Calculated properties

Compound	Space group	Case	Method	Result	observed
β-iron monoboride	#62	(001) facet, t_film = 8.0 Å	optB86b-vdW	mean density of states in a window of roughly ±0.2 eV centred on EF 0.687 states/eV per atom; spin polarisation near the Fermi level -37.25 %; highest spin moment of any atom 1.956 Bohr magnetons	-
zinc tungstate	#13	-	GGA-PBEsol	volume per atom 11.0 Å3/atom	volume = 11.07 Å³/atom (293 K, diffraction)